- MgCd$_2$O$_3$ (Cmc2$_1$, no. 36): DFT (PBEsol) atomic volume 13.9 A^3/atom
- B11 TiAg (P4/nmm, no. 129): LAK atomic volume 18.0 A^3/atom [observed: TiAg (P4/mmm): volume = 17.17 Å³/atom (diffraction)]
- GeC (P-6m2): PBEsol+D3(BJ) atomic volume 10.7 A^3/atom
- WMo3S8 (Pmm2): rev-vdW-DF2 atomic volume 17.9 A^3/atom
- NiCu4 (R-3m), +1.2% uniaxial strain along [0001]: MEAM (force field) atomic volume 11.7 A^3/atom
- ScCuS2 (P3m1), at 6 GPa: PET-MAD-S 1.6 (machine-learned potential) atomic volume 17.1 A^3/atom [observed: ScCuS2 (P3m1) at ambient pressure: volume = 18.40 Å³/atom (diffraction)]
- HfGeSi2O8 (Pmmm), at 20 GPa: DFT (PBEsol) atomic volume 9.0 A^3/atom
- Fe$_3$Co$_3$Zn$_2$C$_2$ (P4mm, no. 99), -1% (001) biaxial strain: DFT (PBEsol) atomic volume 10.0 A^3/atom
- Hg$_2$SeTe (P3m1, no. 156): DFT (PBEsol) atomic volume 31.7 A^3/atom
- fcc Ni, initial structure: fcc: ADP (force field) atomic volume 10.9 A^3/atom [observed: volume = 10.94 Å³/atom (293 K, diffraction)]
- ScNbN$_2$I$_2$ (P$\bar{6}$m2, no. 187): PBE+D3(BJ) atomic volume 19.4 A^3/atom
- Co$_6$Cu (R$\bar{3}$m, no. 166), -2% (0001) biaxial strain: CHGNet 0.3.0 (machine-learned potential) atomic volume 10.7 A^3/atom
- Pd$_5$NiGe$_3$ (Amm2, no. 38), [010] axis strained uniaxially by +2.4%: DFT (PBEsol) atomic volume 14.3 A^3/atom
- Ge$_5$Si (P2/m, no. 10): SevenNet-l3i5 (machine-learned potential) atomic volume 23.1 A^3/atom
- hexagonal Na$_3$Bi (P6$_3$/mmc, no. 194): DFT (PBE) atomic volume 31.8 A^3/atom
- Al$_4$N$_3$F$_3$ (C2, no. 5): SevenNet-0 (machine-learned potential) atomic volume 9.8 A^3/atom
- TaVS5 (Pm), at 6 GPa: PET-OMat-S (machine-learned potential) atomic volume 19.0 A^3/atom
- Li$_2$TaNbO$_6$ (R3, no. 146), -1.6% (0001) biaxial strain: DFT (PBEsol) atomic volume 10.2 A^3/atom
- Zn$_2$AsI (R3m, no. 160), -1% (0001) biaxial strain: DFT (PBEsol) atomic volume 26.4 A^3/atom
- AsGa$_2$AlN$_4$ (P$\bar{4}$2m, no. 111): PET-OMat-S (machine-learned potential) atomic volume 12.5 A^3/atom
- Ca2Sc2CAs2 (P-6m2): PET-MAD-S 1.6 (machine-learned potential) atomic volume 23.3 A^3/atom
- TiCl$_2$Br$_2$ (Cmmm, no. 65): PET-MAD-S 1.6+D3(BJ) (machine-learned potential) atomic volume 35.0 A^3/atom
- MoTe$_4$Br (P$\bar{1}$, no. 2), under 1 GPa pressure: PBE+D3(BJ) atomic volume 28.0 A^3/atom
- TaNb$_2$N$_3$ (P$\bar{6}$m2, no. 187), +3% (0001) biaxial strain: DFT (PBEsol) atomic volume 11.2 A^3/atom